[r2SCAN] TlAuI6 [C2/m]: atomic volume = 42 Å³ per atom
[HSE06] Rb₂GeBr₂I₂ [I4/mmm, No. 139]: atomic volume = 40 Å³ per atom
[r2SCAN] TiNiAl₅ [P4/mmm, No. 123]: atomic volume = 15 Å³ per atom
[r2SCAN] Pt₅PdGe₂Si [Amm2, No. 38]: atomic volume = 15 Å³ per atom
[r2SCAN] Li2NbF6 [C2/m]: atomic volume = 11 Å³ per atom [measured: Li2NbF6 (P-31m): volume = 10.95 Å³/atom (diffraction)]
[HSE12+SOC] ordered Y₃Au₂Al₀.₅Ga₀.₅ [I4/mmm, No. 139]: atomic volume = 23 Å³ per atom
[r2SCAN] aragonite CaCO3 [Pnma]: atomic volume = 11 Å³ per atom [measured: volume = 11.35 Å³/atom (diffraction)]
[PET-OMat-S+D3(BJ) (machine-learned potential)] BaAgSbSe₃ [P2₁/m, No. 11]: atomic volume = 27 Å³ per atom